MgHgS2 [P-4m2], -3% uniaxial strain along [001] by MS2 -> orientationally averaged effective hole mass (harmonic average) 0.423 m_0, ΔE vs. the undeformed cell 1.660 meV/atom, uniaxial stress σ (positive in tension) -0.657 GPa
CsLuS2 [R-3m] by PBEsol -> orientationally averaged effective hole mass (harmonic average) 0.480 m_0, arithmetic mean of the Voigt and Reuss shear moduli 29.84 GPa, VRH-averaged elastic modulus E 74.06 GPa, single-crystal elastic constant C11 87.97 GPa, single-crystal elastic constant C12 23.03 GPa
ZnBeS2 [P-4m2], -3.6% axial strain along [001] at fixed cross-section by PBEsol -> orientationally averaged effective hole mass (harmonic average) 0.426 m_0, ΔE vs. the undeformed cell 10.17 meV/atom, uniaxial stress σ (positive in tension) -5.009 GPa
NaH [Fm-3m] by AM05 -> orientationally averaged effective hole mass (harmonic average) 1.343 m_0
BaS3 [P-421m] by PBEsol -> orientationally averaged effective hole mass (harmonic average) 0.801 m_0, arithmetic mean of the Voigt and Reuss shear moduli 25.98 GPa, VRH-averaged elastic modulus E 64.39 GPa, single-crystal elastic constant C11 66.75 GPa, single-crystal elastic constant C12 36.70 GPa
cubic antiperovskite AuK3O, -1.5% equibiaxial strain in (001) by WC (remark: doubtful) -> orientationally averaged effective hole mass (harmonic average) 1.898 m_0
AlN, -1.5% equibiaxial strain in (0001) by PW91 -> orientationally averaged effective hole mass (harmonic average) 0.776 m_0
cooperite (PtS), uniaxial strain ε = -1.5% along [001] by LDA (remark: doubtful) -> orientationally averaged effective hole mass (harmonic average) 0.321 m_0
BN [F-43m], -3% biaxial strain in the (110) plane, other dimensions held by PBEsol -> orientationally averaged effective hole mass (harmonic average) 0.520 m_0, ΔE vs. the undeformed cell 37.72 meV/atom, mean in-plane normal stress in the tension-positive convention -35.91 GPa
SiGeO4 [I41md] by r2SCAN -> orientationally averaged effective hole mass (harmonic average) 1.263 m_0, GeO2–SiO2 mixing energy (P42/mnm endmembers as reference) 26.42 meV/atom
cubic ZnS, -0.8% equibiaxial strain in (001) by PBEsol -> orientationally averaged effective hole mass (harmonic average) 0.355 m_0, arithmetic mean of the Voigt and Reuss shear moduli 34.45 GPa, VRH-averaged elastic modulus E 90.68 GPa, ΔE vs. the undeformed cell 0.992 meV/atom, Voigt-Reuss-Hill Poisson ratio ν_VRH 0.316; vs experiment: unstrained ZnS (cubic, F-43m): shear modulus 31.5 GPa, Poisson's ratio 0.31 (polycrystal, 293 K); unstrained ZnS (zincblende, F-43m): hole mass 0.59 m_e (300 K), Young's modulus 75 GPa
rutile SnO2, -1% equibiaxial strain in (001) by PBEsol -> orientationally averaged effective hole mass (harmonic average) 1.374 m_0, arithmetic mean of the Voigt and Reuss shear moduli 88.81 GPa, VRH-averaged elastic modulus E 232.9 GPa, single-crystal elastic constant C11 244.0 GPa, single-crystal elastic constant C12 181.4 GPa; vs experiment: unstrained SnO2 (P42/mnm): shear modulus 101.7 GPa, Young's modulus 262 GPa (single crystal, Voigt-Reuss-Hill average of ultrasonic elastic constants), C11 262 GPa (single crystal, ultrasonic pulse superposition); unstrained SnO2 (cassiterite (rutile structure), P42/mnm): C12 177.2 GPa (298 K)
InP, uniaxial strain ε = +1.5% along [001] by PBEsol -> orientationally averaged effective hole mass (harmonic average) 0.104 m_0, arithmetic mean of the Voigt and Reuss shear moduli 32.22 GPa, VRH-averaged elastic modulus E 83.08 GPa, ΔE vs. the undeformed cell 0.977 meV/atom, uniaxial stress σ (positive in tension) 0.858 GPa; vs experiment: unstrained InP (F-43m): hole mass 0.56 m_e (300 K), shear modulus 34.3 GPa (isotropic average of measured elastic constants), Young's modulus 86 GPa
half-Heusler NiTiSi, uniaxial strain ε = -1.2% along [001] by TASK -> orientationally averaged effective hole mass (harmonic average) 0.893 m_0
Ga2CuLiTe4 [I-4] by PBEsol -> orientationally averaged effective hole mass (harmonic average) 0.226 m_0, arithmetic mean of the Voigt and Reuss shear moduli 18.51 GPa, VRH-averaged elastic modulus E 48.38 GPa, highest Gamma-point phonon wavenumber of the calculated cell 359.5 cm⁻¹, LiGaTe2–CuGaTe2 mixing energy (I-42d endmembers as reference) 8.306 meV/atom, Voigt-Reuss-Hill Poisson ratio ν_VRH 0.307
rock-salt SrTe, +0.8% equibiaxial strain in (001) by PBEsol -> orientationally averaged effective hole mass (harmonic average) 0.327 m_0, ΔE vs. the undeformed cell 1.243 meV/atom, mean in-plane normal stress in the tension-positive convention 0.714 GPa
GaBNP [P3m1], -1.5% equibiaxial strain in (0001) by r2SCAN -> orientationally averaged effective hole mass (harmonic average) 0.385 m_0, ΔE vs. the undeformed cell 7.714 meV/atom, mean in-plane normal stress in the tension-positive convention -6.988 GPa
hexagonal Li3Sb [P63/mmc] by PBE+D3(BJ) -> orientationally averaged effective hole mass (harmonic average) 0.464 m_0
GaAl2N3 [I4/mmm], +3% uniaxial strain along [100] by PBEsol (remark: doubtful) -> orientationally averaged effective hole mass (harmonic average) 0.557 m_0
Mg2BaSb2 [P-3m1] by LDA -> orientationally averaged effective hole mass (harmonic average) 0.214 m_0
3C-SiC, +4.5% equibiaxial strain in (110) by PBE -> orientationally averaged effective hole mass (harmonic average) 0.499 m_0; vs experiment: unstrained SiC (3C, F-43m): hole mass 0.45 m_e
Al3InP4 [P-4m2] by rSCAN -> orientationally averaged effective hole mass (harmonic average) 0.339 m_0
RbCs2I3 [P-3m1] by PBE -> orientationally averaged effective hole mass (harmonic average) 1.036 m_0, CsI–RbI mixing energy (Pm-3m endmembers as reference) 3.996 meV/atom
cubic BAs, +4.5% axial strain along [111] at fixed cross-section by SCAN -> orientationally averaged effective hole mass (harmonic average) 0.241 m_0, ΔE vs. the undeformed cell 28.10 meV/atom, uniaxial stress σ (positive in tension) 14.08 GPa
Na4HCl3 [Pm-3m] by PBE (remark: doubtful) -> orientationally averaged effective hole mass (harmonic average) 4.493 m_0
cubic LiI by rev-vdW-DF2 -> orientationally averaged effective hole mass (harmonic average) 0.819 m_0
cristobalite-type BAsO4 [I-4], at 5 GPa by PBEsol (remark: doubtful) -> orientationally averaged effective hole mass (harmonic average) 2.936 m_0
Ba2PI [R-3m] by PBEsol -> orientationally averaged effective hole mass (harmonic average) 1.230 m_0, arithmetic mean of the Voigt and Reuss shear moduli 15.28 GPa, VRH-averaged elastic modulus E 38.92 GPa, single-crystal elastic constant C11 51.83 GPa, single-crystal elastic constant C12 16.73 GPa
AlGa2P2Sb [I-4m2] by PBEsol -> orientationally averaged effective hole mass (harmonic average) 0.163 m_0, arithmetic mean of the Voigt and Reuss shear moduli 40.98 GPa, VRH-averaged elastic modulus E 103.4 GPa, single-crystal elastic constant C11 138.2 GPa, single-crystal elastic constant C12 27.93 GPa
rock-salt ZnO [Fm-3m], at 12 GPa by LDA -> orientationally averaged effective hole mass (harmonic average) 0.722 m_0, arithmetic mean of the Voigt and Reuss shear moduli 89.90 GPa, VRH-averaged elastic modulus E 242.1 GPa, single-crystal elastic constant C11 384.0 GPa, single-crystal elastic constant C12 201.7 GPa; vs experiment: ZnO (P63mc) at ambient pressure: Young's modulus 123 GPa (298 K, isotropic average from single-crystal elastic constants); ZnO (wurtzite, P63mc) at ambient pressure: hole mass 0.59 m_e (single value), shear modulus 46 GPa (Voigt average from measured single-crystal stiffnesses)
AlScN2 [P3m1], -4.5% equibiaxial strain in (0001) by PBE -> orientationally averaged effective hole mass (harmonic average) 1.526 m_0, ΔE vs. the undeformed cell 43.50 meV/atom, mean in-plane normal stress in the tension-positive convention -13.22 GPa
chalcopyrite GaLiSe2 by PBEsol -> orientationally averaged effective hole mass (harmonic average) 0.429 m_0, arithmetic mean of the Voigt and Reuss shear moduli 17.03 GPa, VRH-averaged elastic modulus E 44.57 GPa, single-crystal elastic constant C11 54.39 GPa, single-crystal elastic constant C12 25.74 GPa